Simulation summary

Compound; Symmetry; System; expt.; Theory; Result
Fe3HgC; Pm-3m, #221; -; -; PBE; ΔHf 0.20 eV/atom
L10 NiFe; P4/mmm, #123; +1.8% shear, axes [110] and [001]; unstrained Fe0.5Ni0.5 (alloy, Fm-3m): saturation moment per atom 1.69 μB (experimental value quoted from Swartzendruber et al.); r²SCAN; net magnetic moment μ 1.75 μB per atom